Calculated properties

Calculations on LiTiNO (P-6m2) with PBEsol (remark: without LO-TO splitting) yield an ω_max(Γ) of 620 1/cm. Calculations on Ge3Pb5 (P-43m) with PET-OMAD-S (machine-learned potential) (remark: without LO-TO splitting) yield an ω_max(Γ) of 173 1/cm. Calculations on NbCoRuSi2 (I-4m2) with HSE12 (remark: doubtful: the cells may be in different spin or electronic states, so their differences needn't come from the stated change; without LO-TO splitting) yield an ω_max(Γ) of 554 1/cm. With PBEsol, we obtain for ScCuGa2 (R-3m) (remark: without LO-TO splitting) an ω_max(Γ) of 245 1/cm. With HISS, we obtain for quaternary Heusler MnCoNiAl (remark: without LO-TO splitting) an ω_max(Γ) of 315 1/cm. With r2SCAN+D3(BJ), we obtain for 4Hb-tantalum(IV) sulfide (+1% biaxial strain in the (0001) plane, other dimensions held) (remark: without LO-TO splitting) an ω_max(Γ) of 397 1/cm. Experiment gives unstrained TaS2 (2H, P63/mmc) a highest zone-centre phonon of 400 cm⁻¹ (Raman spectroscopy). With PBEsol, we obtain for 4H-zinc(II) sulfide (remark: without LO-TO splitting) an ω_max(Γ) of 338 1/cm. Experimentally, ZnS (F-43m) has a highest zone-centre phonon of 276.9 cm⁻¹ (inelastic neutron scattering at room temperature). With PBEsol, we obtain for AuPd2In3 (P4/mmm) (remark: without LO-TO splitting) an ω_max(Γ) of 156 1/cm.